Simulation summary

Q: What does PBEsol give for Zr2HgAl (I4/mmm)?
A: The mean atomic volume is 19.6 Å^3/atom.

Task: estimate the r²SCAN result for TaSrSbO6 (P312).
Answer: mean atomic volume 14.6 Å^3/atom

Task: estimate the r²SCAN result for Er2CF2 (P-3m1).
Answer: mean atomic volume 14.4 Å^3/atom

Q: What does PBEsol give for pyrochlore Mo2Y2O7 (at a pressure of 5 GPa)?
A: The mean atomic volume is 11.8 Å^3/atom.
Experiment gives Mo2Y2O7 (Fd-3m) at ambient pressure a volume of 12.17 Å³/atom (diffraction).

Q: What does SevenNet-0 (machine-learned potential) give for MgPbSSe (R3m) (R3m site ordering, fraction of unlike pairs = 25%)?
A: The mean atomic volume is 23.7 Å^3/atom.

Task: estimate the HSE06 result for Al4W (I4/m).
Answer: mean atomic volume 15.2 Å^3/atom

Q: What does HSE06+D3 give for GeCl2Br2 (C2/c) (at 3 GPa)?
A: The mean atomic volume is 26.8 Å^3/atom.

Q: What does r²SCAN give for Al3GaP2Sb2 (Cm) (+3% (001) biaxial strain)?
A: The mean atomic volume is 25.5 Å^3/atom.

Task: estimate the HSE06 result for MoPt2Al4 (R-3m).
Answer: mean atomic volume 15.5 Å^3/atom

Q: What does SG4 give for GaInNa2Te4 (Pmm2)?
A: The mean atomic volume is 35.6 Å^3/atom.

Q: What does PET-MAD-S 1.6 (machine-learned potential) give for Hg8S3Se4Te (P4/mmm)?
A: The mean atomic volume is 23.7 Å^3/atom.

Q: What does HSE06 give for Cr3C2 (Cmcm) (+1% biaxial strain in the (001) plane)?
A: The mean atomic volume is 8.7 Å^3/atom.
In experiments on unstrained Cr3C2 (Pnma), the volume is 8.98 Å³/atom (diffraction).

Q: What does PBEsol give for UAu2Sn (R-3m) (+1.5% uniaxial strain along [1-100])?
A: The mean atomic volume is 21.0 Å^3/atom.
Measurements on unstrained UAu2Sn (Fm-3m) find a volume of 21.10 Å³/atom (diffraction).

Q: What does PBEsol give for V3NbCN3 (P3m1)?
A: The mean atomic volume is 9.2 Å^3/atom.

Task: estimate the PET-MAD-S 1.6 (machine-learned potential) result for Hg2Cd3SSe4 (R3m) (uniaxial strain ε = -1% along [0001]).
Answer: mean atomic volume 28.4 Å^3/atom

Q: What does r²SCAN give for Li2CdIn (F-43m)?
A: The mean atomic volume is 18.9 Å^3/atom.

Task: estimate the r²SCAN result for Co4WTa (P-3m1).
Answer: mean atomic volume 12.0 Å^3/atom

Task: estimate the LDA result for 2H-tantalum(IV) sulfide.
Answer: mean atomic volume 18.2 Å^3/atom
As measured, it has a volume of 19.18 Å³/atom (diffraction).

Q: What does r²SCAN give for SnGe10C3 (Imm2)?
A: The mean atomic volume is 18.8 Å^3/atom.

Q: What does PBEsol give for Cd4Mg2Se5S (P1)?
A: The mean atomic volume is 26.8 Å^3/atom.

Q: What does r²SCAN give for Sc3Ga2InN6 (Amm2)?
A: The mean atomic volume is 12.9 Å^3/atom.

Task: estimate the BEEF-vdW result for CdSiSbAs (I212121).
Answer: mean atomic volume 28.5 Å^3/atom

Q: What does r²SCAN give for Sr2CoGe (R3m) (-2% uniaxial strain along [0001])?
A: The mean atomic volume is 30.3 Å^3/atom.

Q: What does PBEsol give for Zn2Ca3SrN2As2 (Pm)?
A: The mean atomic volume is 20.0 Å^3/atom.